VCo3 (P63/mmc)
functional: r2SCAN+D4
magnetization M: 0.47 μB per atom

BiPS<sub>4</sub> (Ibca)
functional: DFT-PBEsol
average volume per atom: 23.1 Å³ per atom
experiment: volume = 24.13 Å³/atom (diffraction)

CdCl2-type NiCl<sub>2</sub>
functional: B3LYP
remark: it relaxed far from the starting structure
Ni spin moment: 1.65 μB
experiment: ordered moment = 2.11 μB (for Ni)

Na<sub>3</sub>Li(SO<sub>4</sub>)<sub>2</sub>·6H<sub>2</sub>O (R3c)
functional: r2SCAN+D4
a: 8.333 angstrom
unit-cell parameter c: 29.886 angstrom
experiment: a = 8.44, c = 30.19 Å

alunite (KAl<sub>3</sub>(SO<sub>4</sub>)<sub>2</sub>(OH)<sub>6</sub>)
functional: AM05
average volume per atom: 9.5 Å³ per atom
experiment: volume = 9.32 Å³/atom (diffraction)

AuTeI (P2<sub>1</sub>/c), on the r2SCAN+rVV10 structure
functional: G0W0 from r2SCAN
calculated bandgap energy: 1.59 eV
experiment: optical gap = 0.9 eV (approximate value, spectral reflectance)

Ni<sub>3</sub>V<sub>2</sub>O<sub>8</sub> (Cmce)
functional: HSE06+D3
remark: D3 may have made this false
formation energy per atom: -1.99 eV per atom

YVO<sub>4</sub> (I4<sub>1</sub>/amd)
functional: DFT-PBEsol
formation energy per atom: -3.10 eV per atom